DFT results

Formula  Symmetry  Case  Method  Remark  Result  experiment
Fe3Co3Pd2 intermetallic  No. 69  -  EAM (force field)  -  lowest optical phonon frequency at Γ (imaginary shown as negative) 77.49 cm^-1  -
BiNiLaBaO6  No. 8  -  PBEsol  -  volume per atom 13.5 Å3/atom  -
Cu4I3Cl  P-43m  -  GFN1-xTB (tight binding)  -  volume per atom 27.4 Å3/atom  -
alpha-Zr  No. 194  -  r2SCAN  -  DOS near EF (about ±0.2 eV) 0.887 states/eV per atom; mean Fermi velocity ⟨vF⟩ 3.384 10⁵ m/s  -
CoPt2Ni9  P-3m1  +0.5% biaxial strain in the (0001) plane  r2SCAN  -  net magnetization 0.82 Bohr magnetons per atom  -
TaPt5  P-62m  on the lattice of TaAu5  r2SCAN  -  DOS near EF (about ±0.2 eV) 0.861 states/eV per atom  -
KNa2PO4  I-42m  -  MACE-MPA-0 (machine-learned potential)  -  volume per atom 14.6 Å3/atom  -
Co2Pt2CuRu2 intermetallic  No. 6  -  PBEsol  -  net magnetization 0.44 Bohr magnetons per atom  -
PrMnSi  P4/nmm  -  PBEsol  -  calculated density 6.887 g/cc; average nearest-neighbor distance ⟨dNN⟩ 2.570 angstrom; lattice constant a 3.926 angstrom; c lattice constant 7.004 angstrom; Mn-site bond length averaged over the 4 nearest neighbours 2.375 angstrom  a = 4.124 Å
Cr5Ir  P4/mmm  -1.5% biaxial strain in the (001) plane  OFR2  doubtful  net magnetization 0.27 Bohr magnetons per atom  -
Co2NiCu intermetallic  No. 11  -  HSE12s  doubtful: the run may have ended in a false, metastable or unconverged electronic or spin state  DOS near EF (about ±0.2 eV) 0.243 states/eV per atom; spin polarization around the Fermi energy -19.11 %; highest spin moment of any atom 2.365 μ_B  -
MoTaS2Se2  -  two-dimensional structure, +1% uniaxial strain along a shortest lattice vector  BEEF-vdW  doubtful  work function φ 6.14 eV  -
Pd3Fe7 intermetallic  No. 12  spins ferromagnetic  HSE06  -  computed band gap Eg 0.00 eV  -
lead tin mercury sulfide (Pb2Sn2HgS5)  No. 8  +1.5% biaxial strain in the (001) plane  HSE06  -  effective mass of electrons 0.32 m₀  -
Rh3Ni3Ag2Al8  P4/mmm  on the lattice of Rh3Ni3Cu2Al8  PET-OMat-S (machine-learned potential)  -  Voigt–Reuss–Hill shear modulus 68.66 GPa; aggregate Young's modulus Y (VRH) 184.6 GPa; C11 322.5 GPa; C12 90.37 GPa; C13 179.2 GPa; C33 235.1 GPa  -
Ga2TeSe4  I4/m  +2% uniaxial strain along [001]  HSE06  -  computed Eg^dir 2.497 eV; hole eff. mass (directional harmonic avg.) 1.359 m₀; energy relative to the unstrained structure 2.443 meV/atom; uniaxial normal stress (compression negative) 1.534 GPa  -
strontium iridium oxide (Sr6IrO)  No. 162  -  r2SCAN  -  C33 61.64 GPa; C44 4.89 GPa; isotropic Poisson ratio (VRH) 0.323; speed of sound (longitudinal, polycrystalline) 2.698 km/s; isotropic aggregate VS 1.380 km/s; Debye temperature ΘD from the average sound velocity 134.3 K  -
RePd4Ag  Pmmm  -  MACE-MPA-0 (machine-learned potential)  -  lowest optical phonon frequency at Γ (imaginary shown as negative) 62.18 cm^-1  -
AlNb3 intermetallic  No. 71  -  r2SCAN  -  calculated density 7.216 g/cc; average nearest-neighbor distance ⟨dNN⟩ 2.786 angstrom; lattice constant a 3.525 angstrom; cell length b 4.543 angstrom; c lattice constant 8.787 angstrom; d_avg (Nb site to first-shell neighbours) 2.985 angstrom  AlNb3 (Pm-3n): density = 7.272 g/cm³ (X-ray)
AgNCO  No. 63  at 8 GPa  r2SCAN+D3(BJ)  -  hole eff. mass (directional harmonic avg.) 0.712 m₀  -
4H-Ag  -  +2% uniaxial strain along [11-20]  MACE-MPA-0 (machine-learned potential)  -  volume per atom 18.1 Å3/atom  unstrained Ag (P63/mmc): volume = 18.04 Å³/atom (diffraction)
BaSeCl  No. 71  -  PBEsol  -  E_form -1.99 eV atom⁻¹  -
Au7Ni2 intermetallic  No. 162  -  SevenNet-l3i5 (machine-learned potential)  -  Voigt–Reuss–Hill shear modulus 8.93 GPa; aggregate Young's modulus Y (VRH) 26.09 GPa; C11 166.2 GPa; C12 120.4 GPa; C13 89.00 GPa; C33 117.0 GPa  -
GeSSe  No. 3  -  r2SCAN+D3(BJ)  -  bulk modulus B 30 GPa  -
BaSrCo4P8  P4/mmm  at 12 GPa  LDA  -  DOS near EF (about ±0.4 eV) 0.535 states/eV per atom  -
calcium lanthanum telluride (CaLa3Te4)  No. 65  -  PET-MAD-S 1.6 (machine-learned potential)  -  lowest optical phonon frequency at Γ (imaginary shown as negative) -77.14 cm^-1  -
MnNi8Cu2 intermetallic  No. 12  -  PBEsol  -  DOS near EF (about ±0.4 eV) 1.327 states/eV per atom; spin polarization around the Fermi energy -25.16 %; highest spin moment of any atom 2.961 μ_B  -
FeCo9Ni2 intermetallic  No. 156  -  PBEsol+DMFT  -  maximum long-time d-shell magnetic moment in the paramagnetic phase 1.541 μ_B; max. instantaneous d moment 2.270 μ_B; quasiparticle mass enhancement factor m*/mb 2.148  -
Cu2SiSe3  Cc  +1.5% biaxial strain in the (100) plane  r2SCAN  -  50th-percentile optical transition energy 3.663 eV; energy relative to the unstrained structure 3.999 meV/atom; avg. in-plane stress (+ = tension) 2.120 GPa  -
YRu2P2  P4/nmm  -  OFR2  -  DOS near EF (about ±0.2 eV) 0.526 states/eV per atom  -
Fe4Mn3Ni intermetallic  No. 47  -  PET-OMat-S (machine-learned potential)  -  bulk modulus B 162 GPa  -
Cu5Al6 intermetallic  No. 71  -  HSE06  -  DOS near EF (about ±0.4 eV) 0.230 states/eV per atom  -